Computed values

HSE06+D3 predicts that platinum oxide (PtO2) [P6_3mc, hexagonal] has a calculated band-gap energy of 3.18 eV. When PtO2 (P-3m1) is measured, the band gap is 1.3 eV (film, optical).
HSE06 predicts that Ba5Ga6O14 [Cmc21] has a calculated band-gap energy of 4.57 eV.
HSE06 gives the V-Fe-Ru-Al compound VFeRuAl [F-43m, cubic] a calculated band-gap energy of 0.76 eV.
HSE06 gives GaAlTe5 [Cm] a calculated band-gap energy of 1.05 eV.
HSE06+D3 predicts that AgNO3 [P2_12_12_1, orthorhombic] has a calculated band-gap energy of 3.94 eV.
HSE06 gives radium titanium tin oxide (Ra2TiSnO6) [Fm-3m, cubic] a calculated band-gap energy of 4.27 eV.
HSE06 predicts that Ag2HgSiS4 [I-4, tetragonal] has a calculated band-gap energy of 1.94 eV.
r2SCAN gives CaYInTe3 [P3m1] a calculated band-gap energy of 0.60 eV.
HSE06 predicts that SrB2O4 [P6_3/mcm, hexagonal] has a calculated band-gap energy of 5.76 eV.
r2SCAN predicts that CdZnAs2 [Pca21] has a calculated band-gap energy of 0.45 eV.
HSE06 predicts that calcium iron titanium oxide (CaFe3Ti4O12) [R3, rhombohedral] has a calculated band-gap energy of 2.19 eV.
HSE06 predicts that HgZn2Be7Te10 [C2] has a calculated band-gap energy of 2.35 eV.